[PBEsol] Sr2Pd4CuGe3 (space group P-4m2), Ge_Pd^{0} (site 3 of 3), supercell size: 30 atoms (remark: doubtful: it relaxed to a cell whose proportions differ from the given one's by over 8%): DOS within ~0.4 eV of EF = 0.495 states/eV per atom
[HSEsol] HfW3N2 (space group P4mm): DOS within ~0.4 eV of EF = 0.236 states/eV per atom
[r2SCAN+D3(BJ)] roquesite (CuInS2): volume per atom = 20.9 Å³/atom; vs expt.: volume 21.20 Å³/atom (diffraction)
[rMS-RPBEl] In4Bi (space group C2/m), (010) surface plane, 9.4 Å thin film (remark: doubtful: it includes the strain energy of another functional's geometry): γ_surf = 0.30 J m⁻²
[PBEsol] CaNi4Sb2 (space group P42/mnm): DOS within ~0.4 eV of EF = 0.872 states/eV per atom
[r2SCAN+SOC] NbRh5Si (space group P4/mmm), Rh_Si^{0}, 28 atoms per supercell, pure elements as reference (remark: doubtful: it includes the strain energy of another functional's geometry): energy of formation = 5.01 eV
[r2SCAN+SOC] Ta3TiCu3 (space group P-6m2): theoretical bandgap = 0.00 eV
[PBEsol] W3Cr2 (space group P4/mmm): ΔEf = 0.05 eV per atom
[BEEF-vdW] Zr3Co2Ga4 (space group C2/m): DOS within ~0.2 eV of EF = 0.667 states/eV per atom
[HSE06] stannite-type Cu2CdSiTe4, Ta_Cd, 20% Ta doping (remark: doubtful): theoretical maximum bandgap in the neighbourhood of the Fermi energy = 0.452 eV, theoretical highest occupied to lowest unoccupied eigenvalue gap = 0.452 eV
[r2SCAN+rVV10] V2ReMoS8 (space group Pmm2), Mo_i^{0}, supercell size: 24 atoms: largest displacement of a host atom = 0.122 angstrom
[PBEsol] ZrTiVN3 (space group P3m1), S_N (next to 3 Ti and 3 V), 1/12 substitution: DOS within ~0.4 eV of EF = 0.452 states/eV per atom
[HISS] Pd8SbSe2 (space group C2/m), (110) surface plane, 7.7 Å thin film: theoretical bandgap = 0.00 eV
[PET-MAD-S 1.6 (machine-learned potential)] K2Li2HfSe4 (space group C2/m), V_Se^{0} (3-fold site), 27 atoms per supercell, pure elements as reference: energy of formation = 4.63 eV
[PET-MAD-S 1.6 (machine-learned potential)] NbMo5 (space group C2/m): bulk modulus K = 165 GPa
[AM05] anticotunnite Li2O, Ir_Li (4-fold site), 1/32 substitution: theoretical highest occupied to lowest unoccupied eigenvalue gap = 0.830 eV